DFT results

Crystal, Symmetry, Case, Method, Remark, Result, experiment
CsHgZn3As3, Pmm2, -, r2SCAN, -, density 6.330 g/cm³; mean distance to the nearest neighbour 2.717 Å; lattice constant a 4.245 Å; lattice constant b 4.354 Å; lattice constant c 10.71 Å; mean distance from the Hg site to its 9 nearest neighbours 2.930 Å, -
K4ThO4, C2/m, -, r2SCAN, -, bulk modulus 31 GPa, -
ordered Cd0.5Zn0.5SiO3, P3m1, -, r2SCAN, -, energy of formation -1.80 eV/atom, -
ZrCo2P2, P-3m1, -, MGGAC, -, theoretical band gap 0.00 eV, -
MnB, Cmcm, "+3% biaxial strain in the (001) plane, other dimensions held", PET-OMat-S (machine-learned potential), -, "energy relative to the unstrained cell 25.30 meV/atom; mean in-plane stress, positive in tension 14.94 GPa", -
Zr2CdAl, P4/mmm, -, SOGGA, -, volume 19.5 Å³/atom, -
Hg2Be2SeTe3, P3m1, -, PET-OMAD-S (machine-learned potential), -, energy of formation -0.20 eV/atom, -
FePtCu, Imm2, spins up-up-down, AM05, -, net moment 0.35 μB/atom, -
La2SbSe, Imma, -, AM05, doubtful: it includes the strain energy of another functional's geometry, energy of formation -1.64 eV/atom, -
Pd6CuAuIn2, P-1, +0.8% biaxial strain in the (001) plane, HSE06, -, volume 16.0 Å³/atom, -
C8O4Te2, Pnnm, -, PBEsol, doubtful: it includes the strain energy of another functional's geometry, energy of formation 0.10 eV/atom, -
Ba4Cu8SnBiAs6, I-42m, -, PBEsol, -, density of states within about 0.4 eV of the Fermi level 0.339 states/eV per atom, -
CrRh6Ag, P4/mmm, -, PBEsol+SOC, -, net moment 0.06 μB/atom, -
Ti4Mo3, C2/m, +1.5% biaxial strain in the (100) plane, EAM (force field), -, "energy relative to the unstrained cell 6.706 meV/atom; mean in-plane stress, positive in tension 4.165 GPa", -
Sc6Ru3Pd2, Immm, -, r2SCAN, -, density of states within about 0.4 eV of the Fermi level 0.486 states/eV per atom; shear modulus (Hill average) 43.48 GPa; Young's modulus (Hill average) 116.5 GPa; Poisson's ratio (Hill average) 0.340; longitudinal speed of sound in a polycrystal 5.215 km/s; transverse speed of sound in a polycrystal 2.570 km/s, -
Y2Pt, Pnma, +1% biaxial strain in the (100) plane, r2SCAN, -, "density of states within about 0.4 eV of the Fermi level 0.894 states/eV per atom; energy relative to the unstrained cell 1.703 meV/atom; mean in-plane stress, positive in tension 1.138 GPa", -
Y4LuP5, I4/m, -, PBEsol, -, reflectance at 589 nm 37.78 %; refractive index at 589 nm 3.137; extinction coefficient at 589 nm 1.748; refractive index at 193 nm 1.854; extinction coefficient at 193 nm 2.262, -
Ni2Te, P63/mmc, -, MS0, -, energy of formation -0.01 eV/atom, -
ordered Ga0.25Al0.75P0.5As0.5, Amm2, "-2.4% biaxial strain in the (010) plane, other dimensions held", HSE06, -, mean distance to the nearest neighbour 2.360 Å; shortest distance from Ga to its first shell of neighbours 2.346 Å; longest distance from Ga to its first shell of neighbours 2.414 Å, -
ordered Zn0.5Cd0.5Te0.5Se0.5, P4/mmm, -, PET-OMat-S (machine-learned potential), -, volume 24.2 Å³/atom, -
HfMo2Se2Te4, P3m1, -, MS1, doubtful: it includes the strain energy of another functional's geometry, energy of formation -0.57 eV/atom, -
Pb2CdNSb, P4/mmm, -, WC+SOC, -, density of states within about 0.2 eV of the Fermi level 0.319 states/eV per atom, -
Ag2SiTe3, Cc, -, HSE06, -, volume 30.5 Å³/atom, -
CoSb2O6, P-31m, -, PET-OMat-S (machine-learned potential), -, volume 12.1 Å³/atom, CoSb2O6 (P42/mnm): volume = 11.14 Å³/atom (diffraction)
BaMg2Ge2, I4/mmm, -, LDA, -, density of states within about 0.2 eV of the Fermi level 0.362 states/eV per atom, -
Sn3GeSi8, Cm, "-2.25% uniaxial strain along [001], other dimensions held", r2SCAN, -, mean distance to the nearest neighbour 2.404 Å; shortest distance from Sn to its first shell of neighbours 2.499 Å; longest distance from Sn to its first shell of neighbours 2.715 Å, -
Sr4AuCu3, Pmm2, -, PET-OMat-S (machine-learned potential), -, energy of formation -0.26 eV/atom, -
GaBr2I, C2/m, at 4 GPa, r2SCAN, doubtful, hole mass (harmonic mean over directions) 1.274 m_e, -
Ca2NiGa3Al4, P-4m2, -, r2SCAN, -, density of states within about 0.2 eV of the Fermi level 0.322 states/eV per atom, -
Li2Ga2SiS6, Cc, -, LDA, -, theoretical band gap 2.36 eV, -
C17H10N5O8S4, P-1, -, HSE06+D3(BJ), doubtful, mean electron mass 6.58 m_e, -
C10Br8N2, P2_1/c, -, LDA, -, volume 19.2 Å³/atom, -